Pb4Mn4PAs3 (space group Pmm2), on the lattice of Na4Mn4PAs3 | DFT-PBE | total magnetic moment per atom: 0.01 μB per atom
hexagonal MoReTe4 (space group P-6m2) | DFT (LDA) | total magnetic moment per atom: 0.06 μB per atom
D022 VNi3, under an applied pressure of 4.5 GPa | DFT-PBEsol | theoretical energy band gap: 0.00 eV
hexagonal boron nitride | DFT (LDA) | average volume per atom: 8.8 Å^3/atom; vs measured: volume 9.04 Å³/atom (diffraction)
trigonal RhCo4Ni (space group P3m1), ε_[1-100] = +2.25%, uniaxial | DFT-PBEsol | total magnetic moment per atom: 1.30 μB per atom
cubic Cs4CdPb3Br12 (space group Im-3m), (001)-plane biaxial strain: +2.4% | DFT-r2SCAN (remark: doubtful) | hole effective mass mh* harmonically averaged over directions: 0.335 m₀
trigonal TaSiCSn (space group P3m1), under an applied pressure of 20 GPa | DFT-PBEsol | average volume per atom: 14.6 Å^3/atom
trigonal VMoN2 (space group P3m1), (0001)-plane biaxial strain: -0.5% | DFT-PBEsol | lattice parameter a: 2.768 Å | cell length c: 10.94 Å | theoretical density: 8.007 g/cm³ | avg. NN distance rNN: 2.084 Å | shortest V nearest-neighbour distance: 2.052 Å | distance from vanadium to the furthest atom in its first coordination sphere: 2.078 Å
tetragonal ordered KCuSe0.5Te0.5 (space group P4mm) | DFT-r2SCAN (remark: doubtful) | hole effective mass mh* harmonically averaged over directions: 0.472 m₀
Li2Ag4CoO4 (space group P42/nmc) | DFT-r2SCAN | theoretical lowest unoccupied minus highest occupied band energy on the Brillouin-zone sampling grid (can exceed the band gap, 0 if smaller than 0.1 eV): 0.00 eV
rhombohedral ordered In0.4Ga0.2Al0.4As (space group R3m), (11-20)-plane biaxial strain: -1% | CHGNet 0.3.0 (machine-learned potential) | E_strained − E_unstrained: 0.536 meV/atom | mean in-plane normal stress in the tension-positive convention: -0.411 GPa
monoclinic ordered PtNiGe0.25Si1.75 (space group Pm) | DFT-PBEsol | formation energy per atom: -0.62 eV per atom
tetragonal Ba2CaTa3O9 (space group P4/mmm) | MACE-MPA-0 (machine-learned potential) (remark: without LO-TO splitting) | ω_max(Γ): 639 cm^-1
WZ indium phosphide, under +4.5% shear between [11-20] and [1-100] | DFT-PBE | theoretical energy band gap: 0.37 eV; vs measured: InP (P63mc): band gap 1.42 eV (nanostructure, 300 K, photoluminescence)
L12 NbRu3 | DFT-PBEsol | lattice parameter a: 3.848 Å | theoretical density: 11.54 g/cm³ | avg. NN distance rNN: 2.721 Å | shortest Ru nearest-neighbour distance: 2.721 Å | distance from ruthenium to the furthest atom in its first coordination sphere: 2.721 Å
orthorhombic silicon carbide (space group Pmma) | optB88-vdW | theoretical energy band gap: 0.00 eV; vs measured: SiC (2H, P63mc): band gap 3.3 eV (298 K, indirect, approximate)
trigonal ordered Ge1.5Si0.5C (space group P3m1), under an applied pressure of 2 GPa | r2SCAN+rVV10 | ΔV/V0: -2.751 %
monoclinic Th3B2C3 (space group P2/m), ε_[001] = +1%, uniaxial | DFT-PBEsol | average volume per atom: 15.5 Å^3/atom
monoclinic W2MoSi6 (space group C2/m), (010)-plane biaxial strain: -1% | rev-vdW-DF2 | density of states N(E) averaged over approximately EF ± 0.2 eV: 0.082 states/eV per atom
tetragonal Ca2TiSnO6 (space group P4/mmm) | HSE03 | theoretical energy band gap: 3.19 eV
cubic SrSnO3 (space group Pm-3m), -1% uniaxial strain along [111] | DFT (LDA) | conduction-band effective mass: 0.17 m₀
perovskite-type RbNbO3 (space group Amm2), +2.4% uniaxial strain along [001], other dimensions held | PBE0 | theoretical energy band gap: 4.44 eV
trigonal Sn4C3Ge (space group P3m1) | rev-vdW-DF2 | density of states N(E) averaged over approximately EF ± 0.2 eV: 0.225 states/eV per atom
orthorhombic Ti3Ni3Ga2B (space group Amm2) | SevenNet-l3i5 (machine-learned potential) (remark: doubtful: it relaxed to a cell whose proportions differ from the given one's by over 8%) | bulk modulus: 146 GPa
In5P4As (space group R3m) | LAK | formation energy per atom: -0.46 eV per atom
Mg4STe3 (space group P-4m2), +1.5% biaxial strain in the (001) plane, other dimensions held | DFT-PBE | min. optical phonon freq. at Γ (imag. as negative): 48.21 cm^-1
hexagonal yttrium oxide (space group P-3m1) | DFT-PBE | G_VRH: 42.87 GPa | Hill-averaged Young's modulus: 116.7 GPa | elastic stiffness c11: 242.3 GPa | elastic stiffness c12: 137.6 GPa | elastic stiffness c13: 92.11 GPa; vs measured: Y2O3 (Ia-3): shear modulus 69.6 GPa (ceramic, 298 K, extrapolated to zero porosity); Y2O3 (cubic, Ia-3): Young's modulus 173 GPa
monoclinic Pb3SnTi2O9 (space group Cm) | MACE-MPA-0+D3(BJ) (machine-learned potential) | average volume per atom: 13.1 Å^3/atom
SmFe9Cd2 (space group P4/mbm) | DFT-PBE | formation energy per atom: 0.10 eV per atom
CsGe3P3 (space group Pmc21) | DFT-PBE | formation energy per atom: -0.23 eV per atom
wurtzite gallium antimonide (space group P63mc), initial structure: wurtzite | DFT-PBEsol (remark: doubtful: the gap is so narrow that the bands may be crossed or inverted) | theoretical energy band gap: 0.07 eV; vs measured: GaSb (P63mc): band gap 0.84 eV (nanostructure, monochromated valence EELS onset)
hexagonal ordered NiAs0.5Sb0.5 (space group P-6m2), under an applied pressure of 4 GPa | DFT-PBEsol | lattice parameter a: 3.729 Å | cell length c: 4.981 Å | theoretical density: 8.697 g/cm³ | avg. NN distance rNN: 2.434 Å | shortest Ni nearest-neighbour distance: 2.381 Å | distance from nickel to the furthest atom in its first coordination sphere: 2.600 Å